{"formula": "AgBC4N4", "sg": "P-43m", "xc": "rMGGAC", "calculated largest gap near EF [eV]": 4.630, "calculated gap between the highest occupied and lowest unoccupied levels [eV]": 4.630}
{"formula": "CsInBr3", "sg": "R-3", "xc": "HISS", "calculated largest gap near EF [eV]": 1.635, "calculated gap between the highest occupied and lowest unoccupied levels [eV]": 1.635}
{"formula": "monoclinic In7VSe8", "sg": "Cm", "case": "far pair", "xc": "r2SCAN+D3(BJ)-ATM", "calculated largest gap near EF [eV]": 0.798, "calculated gap between the highest occupied and lowest unoccupied levels [eV]": 0.798}
{"formula": "cubic OsBa2H6", "sg": "Fm-3m", "case": "neutral point defect v_{Ba}, 36-atom cell", "xc": "r2SCANh", "calculated largest gap near EF [eV]": 2.057, "calculated gap between the highest occupied and lowest unoccupied levels [eV]": 0.000, "net spin magnetization integrated over the cell [μ_B]": 2, "highest spin moment of any atom [μ_B]": 0.508}
{"formula": "tetragonal SnHgCu2S4", "sg": "I-42m", "case": "point defect Ti_{Sn}, 1 in 4", "xc": "HSE06", "calculated largest gap near EF [eV]": 1.216, "calculated gap between the highest occupied and lowest unoccupied levels [eV]": 1.216, "experiment": "undoped SnHgCu2S4 (I-42m): band gap = 0.83 eV (powder, UV/Vis/NIR diffuse reflectance)"}
{"formula": "tetragonal ordered Cs0.5Li0.5I", "sg": "P4/nmm", "case": "neutral point defect v_{I} (6-fold site), 64-atom cell", "xc": "AM05", "calculated largest gap near EF [eV]": 3.058, "calculated gap between the highest occupied and lowest unoccupied levels [eV]": 0.373}
{"formula": "ordered Cd0.5Hg0.5Te", "case": "point defect Zn_{Hg} in a sheet, 1 in 8", "xc": "AM05", "calculated largest gap near EF [eV]": 1.835, "calculated gap between the highest occupied and lowest unoccupied levels [eV]": 1.835}
{"formula": "BaCu3O4", "sg": "Cmmm", "xc": "r2SCAN+rVV10", "calculated largest gap near EF [eV]": 0.475, "calculated gap between the highest occupied and lowest unoccupied levels [eV]": 0.475}
{"formula": "Zr3S2Se3Te", "case": "neutral point defect v_{Zr} (next to 1 S, 4 Se and 1 Te) in a sheet, 27-atom cell", "xc": "HSE12", "calculated largest gap near EF [eV]": 1.835, "calculated gap between the highest occupied and lowest unoccupied levels [eV]": 1.835}
{"formula": "triclinic Al3GaIn2Sb6", "sg": "P1", "case": "neutral point defect v_{Al} (site 3 of 3), 36-atom cell", "xc": "HSE06", "calculated largest gap near EF [eV]": 0.858, "calculated gap between the highest occupied and lowest unoccupied levels [eV]": 0.000}
{"formula": "tetragonal Sn2PbSSe2", "sg": "I4/mmm", "case": "neutral point defect v_{S}, 30-atom cell", "xc": "B3LYP+SOC", "calculated largest gap near EF [eV]": 0.425, "calculated gap between the highest occupied and lowest unoccupied levels [eV]": 0.425}
{"formula": "monoclinic ordered CuBS0.5Se1.5", "sg": "C2", "xc": "r2SCAN", "calculated largest gap near EF [eV]": 1.660, "calculated gap between the highest occupied and lowest unoccupied levels [eV]": 1.660}
{"formula": "monoclinic Na2HSI", "sg": "P21/m", "case": "point defect P_{S}, 1 in 8", "xc": "LDA", "calculated largest gap near EF [eV]": 2.193, "calculated gap between the highest occupied and lowest unoccupied levels [eV]": 0.000}
{"formula": "rhombohedral InSr2NaBr6", "sg": "R3", "case": "neutral point defect v_{Sr} (site 2 of 2), 30-atom cell", "xc": "rMGGAC", "calculated largest gap near EF [eV]": 2.110, "calculated gap between the highest occupied and lowest unoccupied levels [eV]": 0.544}
{"formula": "monoclinic LaKGeSe4", "sg": "P21", "case": "neutral point defect v_{La}, 28-atom cell", "xc": "HSE06", "calculated largest gap near EF [eV]": 2.226, "calculated gap between the highest occupied and lowest unoccupied levels [eV]": 0.000}
{"formula": "RbKCd2As2", "sg": "P4mm", "xc": "EV93", "calculated largest gap near EF [eV]": 0.731, "calculated gap between the highest occupied and lowest unoccupied levels [eV]": 0.731}